With DFT-PBE, we obtain for O<sub>5</sub>RuW (I4mm, no. 107) (shear strain of +2.25% between the [100] and [001] directions) a calculated band gap of 0.0 eV. With LAK, we obtain for Au<sub>2</sub>In (I4/mmm, no. 139) (keeping the Au<sub>2</sub>Al lattice) a calculated band gap of 0.0 eV. Calculations on KBiO2 (R-3m) with RPBE yield a calculated band gap of 1.0 eV. Calculations on WSTe (R3m) with PBE+D3(BJ) yield a calculated band gap of 0.5 eV. With HSE06@PBE, we obtain for B1 BaSe (P = 0.5 GPa) a calculated band gap of 2.7 eV. In experiments on BaSe (Fm-3m) at ambient pressure, the band gap is 3.7 eV. With DFT (LDA), we obtain for AuInSn (Amm2, no. 38) a calculated band gap of 0.0 eV. With HSE06@PBE, we obtain for S<sub>3</sub>SeZn<sub>4</sub> (P3m1, no. 156) a calculated band gap of 2.7 eV. Calculations on CsCl-type CsBr (Pm-3m) (+1.2% biaxial strain in the (110) plane) with GLLB-SC yield a calculated band gap of 8.2 eV. Experiment gives unstrained CsBr (CsCl type, Pm-3m) a band gap of 7.3 eV (mostly low-temperature values). With revPBE, we obtain for O<sub>4</sub>SiTi (Pmma, no. 51) a calculated band gap of 3.4 eV. With WC, we obtain for Ir<sub>3</sub>O<sub>8</sub>W (R-3, no. 148) ((0001)-plane biaxial strain: +2.4%, cell clamped out of plane) a calculated band gap of 0.0 eV. With GW (G0W0 from PBE), we obtain for zinc-blende ZnSe (F-43m) (+2% uniaxial strain along [111]) a calculated band gap of 2.2 eV. As measured, unstrained ZnSe (cubic, F-43m) has a band gap of 2.6 eV. Calculations on Bi<sub>5</sub>Sb<sub>3</sub>Se<sub>12</sub> (Pm, no. 6) with DFT-PBEsol yield a calculated band gap of 0.8 eV. Calculations on N<sub>4</sub>Ti<sub>3</sub>Zr (Cmmm, no. 65) (+1% strain applied along the [100] axis) with DFT (r2SCAN) yield a calculated band gap of 0.0 eV. With HSE06@PBE, we obtain for a sheet of BiSbTe<sub>3</sub> a calculated band gap of 1.2 eV. Calculations on GeSi2O6 (C2) (-1.2% biaxial strain in the (001) plane) with hybrid DFT (HSE06) yield a calculated band gap of 6.8 eV. Calculations on tetragonal O<sub>3</sub>PbTi (-1.5% strain applied along the [100] axis) with DFT-PBE yield a calculated band gap of 2.0 eV. With DFT (r2SCAN), we obtain for alpha-quartz-type AlO<sub>4</sub>P (-1.6% (11-20) biaxial strain) a calculated band gap of 6.6 eV. In experiments on unstrained AlO4P (phase not stated), the optical gap is 8.1 eV. Calculations on MgO<sub>2</sub>Pb (P4mm, no. 99) with HSE06@PBE yield a calculated band gap of 2.9 eV. Calculations on AsCoPdSb (Pmm2, no. 25) (-2.4% (001) biaxial strain) with WC yield a calculated band gap of 0.0 eV. With PBE+D3(BJ), we obtain for In5P4As (R3m) (+3% biaxial strain in the (0001) plane) (remark: doubtful: the gap is so narrow that the bands may be crossed or inverted) a calculated band gap of 0.1 eV. Calculations on AlGa<sub>3</sub> (I4/mmm, no. 139) with DFT (LDA) yield a calculated band gap of 0.0 eV. With GW (G0W0 from PBE), we obtain for HfO<sub>4</sub>Zr (Pc, no. 7) a calculated band gap of 5.4 eV. Calculations on S<sub>5</sub>Se<sub>3</sub>W<sub>4</sub> (Pm, no. 6) (+1% (001) biaxial strain) with HSE06@PBE yield a calculated band gap of 1.2 eV. Calculations on SnP3 (R-3m) (at 2 GPa) with WC yield a calculated band gap of 0.0 eV. Calculations on CdS (F-43m, no. 216) (keeping the CdSe lattice) with PW91 yield a calculated band gap of 0.8 eV. Experiment gives unstrained CdS (wurtzite, P63mc) a band gap of 2.5 eV. With DFT (LDA), we obtain for Ba<sub>2</sub>O<sub>4</sub>Ti (I4/mmm, no. 139) (keeping the Eu<sub>2</sub>TiO<sub>4</sub> lattice) a calculated band gap of 1.4 eV. Calculations on Ga4SbP3 (P-43m) with HSE06@PBE yield a calculated band gap of 1.0 eV. Calculations on Ba<sub>2</sub>H<sub>3</sub>NO<sub>6</sub> (P-62m, no. 189) (+1.2% (0001) biaxial strain) with WC yield a calculated band gap of 2.5 eV. Calculations on GaIn<sub>3</sub>Sb<sub>4</sub> (Amm2, no. 38) (+3.6% strain applied along the [010] axis) with PBE0 yield a calculated band gap of 0.8 eV. Calculations on PtSe (P6<sub>3</sub>/mmc, no. 194) with DFT (LDA) yield a calculated band gap of 0.0 eV. Calculations on BaSrNb2O6 (P4/mmm) (at 20 GPa) with DFT (LDA) yield a calculated band gap of 0.0 eV. Calculations on SSeW (P-3m1, no. 164) with HSE03 yield a calculated band gap of 1.1 eV. In experiments on SSeW (P3m1), the optical gap is 1.9 eV (film, 1 layer, 0 K, photoluminescence).